Calculated properties

DFT (r2SCAN) run on HgSn2PbSe4 in Cmmm, No. 65 finished: density = 7.437 g/cm3, mean distance to the closest neighbouring atom = 2.963 Å
DFT (r2SCAN) run on In3Nb2Sc in Cmmm, No. 65 finished: density = 7.881 g/cm3, mean distance to the closest neighbouring atom = 2.964 Å, unit-cell edge length a = 4.290 Å, length of lattice vector b = 12.67 Å, lattice parameter c = 4.459 Å, average distance from the Nb site to its 12 nearest neighbors = 3.047 Å
DFT (r2SCAN) run on B4P2NSb in P3m1, No. 156 finished: density = 4.219 g/cm3, mean distance to the closest neighbouring atom = 1.872 Å, unit-cell edge length a = 3.206 Å, lattice parameter c = 10.65 Å, average distance from the N site to its 4 nearest neighbors = 1.827 Å
r2SCAN+D3(BJ) run on arsenic monosulfide (AsS) in P6_3/mmc, No. 194 finished: density = 4.844 g/cm3, mean distance to the closest neighbouring atom = 2.670 Å, unit-cell edge length a = 3.454 Å, lattice parameter c = 7.101 Å, shortest As nearest-neighbor distance = 2.670 Å; vs observed: AsS (realgar, P21/c): density 3.56 g/cm³ (298 K)
DFT (r2SCAN) run on Si5C3 in P-4m2, No. 115, at 1.5 GPa finished: density = 3.071 g/cm3, mean distance to the closest neighbouring atom = 1.994 Å, minimum first-shell distance around Si = 1.830 Å, longest center-to-vertex distance in the Si coordination polyhedron = 2.652 Å, volume change = -10.65 %
DFT (r2SCAN) run on PdNiSc2 in P4/mmm, No. 123 finished: density = 6.304 g/cm3, mean distance to the closest neighbouring atom = 2.789 Å
DFT (r2SCAN) run on CuTl5O2Te in P4/mmm, No. 123 finished: density = 8.097 g/cm3, mean distance to the closest neighbouring atom = 2.487 Å, unit-cell edge length a = 5.357 Å, lattice parameter c = 8.897 Å, average distance from the Tl site to its 2 nearest neighbors = 2.687 Å
DFT-PBEsol run on rock-salt scandium phosphide in Fm-3m, No. 225 finished: density = 3.487 g/cm3, mean distance to the closest neighbouring atom = 2.625 Å, unit-cell edge length a = 5.249 Å, average distance from the Sc site to its 6 nearest neighbors = 2.625 Å; vs observed: density 3.28 g/cm³ (X-ray), a = 5.312 Å (X-ray diffraction)
r2SCAN+rVV10 run on SnPtSe3 in P1, No. 1, P1 configuration finished: density = 7.098 g/cm3, mean distance to the closest neighbouring atom = 2.474 Å, unit-cell edge length a = 7.439 Å, length of lattice vector b = 7.460 Å, lattice parameter c = 10.37 Å
DFT (r2SCAN) run on CuFe2Ba3O8 in Pmmm, No. 47 finished: density = 6.479 g/cm3, mean distance to the closest neighbouring atom = 2.127 Å, unit-cell edge length a = 3.947 Å, length of lattice vector b = 3.948 Å, lattice parameter c = 11.77 Å, average distance from the Ba site to the atoms in its nearest-neighbour shell = 2.783 Å
DFT-PBEsol run on ScInPbCl6 in P312 finished: density = 3.488 g/cm3, mean distance to the closest neighbouring atom = 2.601 Å, unit-cell edge length a = 7.028 Å, lattice parameter c = 6.452 Å, average distance from the Cl site to its 3 nearest neighbors = 2.826 Å
DFT (r2SCAN) run on CuPdV2S4 in P312, No. 149 finished: density = 5.221 g/cm3, mean distance to the closest neighbouring atom = 2.255 Å, unit-cell edge length a = 5.464 Å, lattice parameter c = 14.76 Å, average distance from the Cu site to its 2 nearest neighbors = 2.204 Å
DFT (r2SCAN) run on HfAg4Zn in F-43m finished: density = 10.35 g/cm3, mean distance to the closest neighbouring atom = 2.829 Å, unit-cell edge length a = 7.568 Å, average distance from the Ag site to its 6 nearest neighbors = 2.676 Å
r2SCAN+D3(BJ) run on krypton difluoride (KrF2) in Fm-3m, No. 225 finished: density = 3.716 g/cm3, mean distance to the closest neighbouring atom = 2.605 Å, unit-cell edge length a = 6.016 Å, shortest Kr nearest-neighbor distance = 2.605 Å; vs observed: KrF2 (solid): density 3.24 g/cm³ (tetragonal, calculated from lattice constants, X-ray)
DFT (r2SCAN) run on Al5Pd2NiCo2 in P-1, No. 2 finished: density = 6.911 g/cm3, mean distance to the closest neighbouring atom = 2.467 Å, unit-cell edge length a = 6.512 Å, length of lattice vector b = 6.592 Å, lattice parameter c = 6.603 Å, average distance from the Pd site to its 14 nearest neighbors = 2.730 Å
DFT (r2SCAN) run on Pd11Hf9 in I4/m, No. 87 finished: density = 12.86 g/cm3, mean distance to the closest neighbouring atom = 2.752 Å, unit-cell edge length a = 10.28 Å, lattice parameter c = 6.784 Å, average distance from the Pd site to the atoms in its nearest-neighbour shell = 2.883 Å
DFT (r2SCAN) run on SnAlCu10 in P-62m, No. 189 finished: density = 8.635 g/cm3, mean distance to the closest neighbouring atom = 2.556 Å, unit-cell edge length a = 4.519 Å, lattice parameter c = 8.493 Å, average distance from the Sn site to its 12 nearest neighbors = 2.647 Å
DFT (r2SCAN) run on Mo6Ti7 in R-3m, No. 166 finished: density = 6.960 g/cm3, mean distance to the closest neighbouring atom = 2.663 Å, unit-cell edge length a = 5.146 Å, lattice parameter c = 28.42 Å, average distance from the Mo site to its 12 nearest neighbors = 2.823 Å
DFT (r2SCAN) run on CoGe in P63/mmc, started as P63/mmc finished: density = 8.177 g/cm3, mean distance to the closest neighbouring atom = 2.380 Å, unit-cell edge length a = 3.490 Å, lattice parameter c = 5.065 Å, shortest Co nearest-neighbor distance = 2.380 Å; vs observed: CoGe (Ni3Sn4 type, C2/m): density 8.24 g/cm³ (pycnometric)
DFT-PBEsol run on SnGeSi6 in C2, No. 5, C2 configuration finished: density = 3.406 g/cm3, mean distance to the closest neighbouring atom = 2.384 Å, unit-cell edge length a = 7.934 Å, length of lattice vector b = 11.16 Å, lattice parameter c = 12.54 Å, lattice parameter β (conventional cell) = 108.5 degrees
r2SCAN+rVV10 run on PdTeBr in C2/m, No. 12 finished: density = 6.600 g/cm3, mean distance to the closest neighbouring atom = 2.555 Å, unit-cell edge length a = 13.21 Å, length of lattice vector b = 3.705 Å, lattice parameter c = 7.622 Å, lattice parameter β (conventional cell) = 122.1 degrees
r2SCAN+D3(BJ) run on PtZr2HfTe8 in P2/m, No. 10 finished: density = 7.352 g/cm3, mean distance to the closest neighbouring atom = 2.817 Å, unit-cell edge length a = 6.677 Å, length of lattice vector b = 3.996 Å, lattice parameter c = 13.35 Å, lattice parameter β (conventional cell) = 91.05 degrees
DFT (r2SCAN) run on Zr2Sn in P63/mmc finished: density = 7.542 g/cm3, mean distance to the closest neighbouring atom = 2.944 Å, unit-cell edge length a = 5.062 Å, lattice parameter c = 5.976 Å, shortest Sn nearest-neighbor distance = 2.923 Å
DFT (r2SCAN) run on Cu2Ge2PBi3 in C2, No. 5 finished: density = 7.398 g/cm3, mean distance to the closest neighbouring atom = 2.419 Å, unit-cell edge length a = 12.26 Å, length of lattice vector b = 6.352 Å, lattice parameter c = 5.675 Å, lattice parameter β (conventional cell) = 109.1 degrees